{"compound": "gahnite (Al2ZnO4)", "method": "SevenNet-0 (machine-learned potential)", "enthalpy of formation [eV atom⁻¹]": -2.7, "measured": "formation enthalpy = -2067 kJ/mol, or -3.06 eV/atom (cubic)"}
{"compound": "2H ε-GaSe", "system": "ultrathin sheet, 1-layer-thick film", "method": "LDA", "ionisation energy [eV]": 6.1, "measured": "GaSe (P-6m2): ionisation energy = 5.4 eV (ultraviolet photoemission in ultrahigh vacuum)"}
{"compound": "trigonal Al2CS(11-20)", "space_group": "#156", "system": "3.5 Å slab", "method": "PBE", "ionisation energy [eV]": 5.3}
{"compound": "hexagonal CdSe", "method": "MS2", "remark": "doubtful: it includes the strain energy of another functional's geometry", "enthalpy of formation [eV atom⁻¹]": -0.6, "measured": "formation enthalpy = -34.6 kcal/mol (wurtzite, 298 K)"}
{"compound": "Hf4Te3SO20", "space_group": "Pm", "method": "LDA", "directional harmonic mean hole mass ⟨1/m_h*⟩⁻¹ [mₑ]": 1.829}
{"compound": "Ti3VSi4", "space_group": "Pmmm", "system": "Mn substituting for Ti (site 2 of 3), 16.7% Mn", "method": "PBEsol", "remark": "doubtful", "net spin magnetization integrated over the cell [μB]": 1.448}
{"compound": "orthorhombic Ga4N3As", "space_group": "#38", "method": "PBEsol", "mean density of states in a window of roughly ±0.4 eV centred on E_F [states/eV per atom]": 0.080}
{"compound": "α-quartz GeO2(0001)", "space_group": "#152", "system": "7.7 Å slab", "method": "r²SCAN+rVV10", "calculated energy band gap [eV]": 3.0, "measured": "bulk GeO2 (hexagonal, quartz type, P3121): band gap = 6.6 eV"}